URe2 [P63/mmc] by r2SCAN+SOC -> density of states within about 0.4 eV of the Fermi level 1.678 states/eV per atom
Al8N2P4SbAs [Amm2, no. 38], -2.25% uniaxial strain along [001], other dimensions held by GGA-PBEsol -> density of states within about 0.4 eV of the Fermi level 0.075 states/eV per atom, energy relative to the unstrained cell 3.467 meV/atom, uniaxial stress, positive in tension -2.636 GPa
intermetallic Ta4Ru2NiAl9 [P4mm, no. 99] by BEEF-vdW -> density of states within about 0.4 eV of the Fermi level 0.698 states/eV per atom
strontium hafnium hydride (Sr2HfH8) [C2/m, no. 12] by HSE -> density of states within about 0.4 eV of the Fermi level 0.037 states/eV per atom
palladium nickel silicide (PdNi6Si4) [P3m1, no. 156] by r²SCAN -> density of states within about 0.4 eV of the Fermi level 0.479 states/eV per atom
Ge7Si6C [R3m, no. 160], at 8 GPa by GGA-PBEsol -> density of states within about 0.4 eV of the Fermi level 0.097 states/eV per atom
intermetallic LiNbIrAl [P-42m, no. 111], +1.6% biaxial strain in the (100) plane by r2SCAN+SOC -> density of states within about 0.4 eV of the Fermi level 0.204 states/eV per atom
titanium vanadium tin sulfide (TiVSn2S8) [P-3m1, no. 164], -3.6% biaxial strain in the (0001) plane, other dimensions held by rVV10 -> density of states within about 0.4 eV of the Fermi level 0.278 states/eV per atom, spin polarisation near the Fermi level 50.00 %, largest spin moment on one atom 1.055 μB, energy relative to the unstrained cell 29.73 meV/atom, mean in-plane stress, positive in tension -6.797 GPa
Ti3MoCo2Si2Ge [Amm2] by GGA-PBEsol -> density of states within about 0.4 eV of the Fermi level 0.599 states/eV per atom, energy relative to the Pm order 46.89 meV/atom
cobalt platinum selenide (CoPtSe4) [P1, no. 1] by r2SCAN+rVV10 -> density of states within about 0.4 eV of the Fermi level 0.353 states/eV per atom, energy relative to the P2/m order 0.074 meV/atom
intermetallic NpGa3 [P4/mmm, no. 123], +2.25% uniaxial strain along [110] by optB86b-vdW (remark: not the ground state) -> density of states within about 0.4 eV of the Fermi level 1.664 states/eV per atom, largest spin moment on one atom 3.485 μB [experiment: unstrained NpGa3 (Pm-3m): ordered moment = 1.5 μB (for Np, Mössbauer spectroscopy)]
Cu6MoO8 [Pm-3] by optB88-vdW -> density of states within about 0.4 eV of the Fermi level 0.729 states/eV per atom
Sn3Si5C8 [P3m1, no. 156], at 0.5 GPa by SOGGA -> density of states within about 0.4 eV of the Fermi level 0.186 states/eV per atom
Ti2Fe2Ir4CoNi3Ga4 [Fmm2] by mBEEF -> density of states within about 0.4 eV of the Fermi level 0.445 states/eV per atom, spin polarisation near the Fermi level -2.14 %, largest spin moment on one atom 2.931 μB
Si3C2Ge [Cm, no. 8], -1.5% biaxial strain in the (001) plane by r²SCAN -> density of states within about 0.4 eV of the Fermi level 0.126 states/eV per atom
intermetallic Nb3VAu2 [P1, no. 1] by r²SCAN -> density of states within about 0.4 eV of the Fermi level 0.686 states/eV per atom, energy relative to the Amm2 order 9.095 meV/atom
Mn2Pd3Al [P4mm], spins ferromagnetic by GGA-PBEsol -> density of states within about 0.4 eV of the Fermi level 0.583 states/eV per atom, spin polarisation near the Fermi level -9.18 %, largest spin moment on one atom 3.628 μB
intermetallic Co5NiSn6 [Cmmm, no. 65] by SOGGA11 -> density of states within about 0.4 eV of the Fermi level 0.794 states/eV per atom, spin polarisation near the Fermi level -26.90 %, largest spin moment on one atom 0.621 μB
scandium titanium carbide (Sc3TiC2) [P63/mmc, no. 194], at 6 GPa by LAK -> density of states within about 0.4 eV of the Fermi level 0.522 states/eV per atom, spin polarisation near the Fermi level -24.47 %, largest spin moment on one atom 1.689 μB
VMo2TaSe8 [P3m1], -1.5% uniaxial strain along [11-20] by r2SCAN+rVV10 -> density of states within about 0.4 eV of the Fermi level 0.197 states/eV per atom, spin polarisation near the Fermi level -10.35 %, largest spin moment on one atom 1.128 μB, energy relative to the unstrained cell 2.388 meV/atom, uniaxial stress, positive in tension -2.434 GPa
intermetallic MnAu2Al [Pmmm, no. 47] by PBEsol+SOC -> density of states within about 0.4 eV of the Fermi level 0.484 states/eV per atom, largest spin moment on one atom 3.635 μB, largest orbital moment on one atom, in size 0.018 μB
Ni4La4Ge2AsP [Imm2, no. 44], +1.6% uniaxial strain along [010] by GGA-PBEsol -> density of states within about 0.4 eV of the Fermi level 0.722 states/eV per atom, energy relative to the unstrained cell 1.371 meV/atom, uniaxial stress, positive in tension 1.636 GPa
La4AsSe7 [P-4m2, no. 115] by GGA-PBEsol -> density of states within about 0.4 eV of the Fermi level 0.178 states/eV per atom
intermetallic Au3AgIn3Bi2 [C2221, no. 20] by LDA -> density of states within about 0.4 eV of the Fermi level 0.374 states/eV per atom